Al4BaGeSi3Zr (Pm, #6) by RPBE (remark: doubtful: the k-mesh, or the interpolation on it, may be too coarse) => density of states within about 0.4 eV of the Fermi level 0.367 states/eV per atom
Ge2SSe, neutral S-on-Se antisite in a sheet, 36-atom cell by LDA => ionization energy 4.65 eV
Ga4Al2SbAs5 (Cm) by r²SCAN (remark: doubtful: it includes the strain energy of another functional's geometry) => energy of mixing from Ga2AlSb3 and Ga2AlAs3 in the Cm structure 17.56 meV/atom
CsCl-type CsI(110) surface (Pm-3m, #221), 9.6 Å thick by PBE+D3(BJ) => electron affinity 1.48 eV; vs experimental value: CsI (Pm-3m): electron affinity 0.1 eV
CTa, thin film exposing the (11-20) face, thickness ~8 Å, Nb replacing the outermost Ta atoms by GGA-PBE => work function 3.72 eV
AlFeO3 (R32, #155) by AM05+U => largest spin moment on one atom 4.232 μB
delafossite CuScO2 (R-3m), neutral O vacancy, 28-atom cell by GGA-PBE => theoretical widest gap near the Fermi level 1.606 eV, theoretical gap between filled and empty levels 1.606 eV; vs experimental value: undoped CuScO2 (3-layer polytype, R-3m): optical gap 3.88 eV (powder, UV-vis absorption spectra)
CsLiO4Te(100) surface (I-4, #82), 6.0 Å thick by HSE06@PBE => theoretical band gap 4.92 eV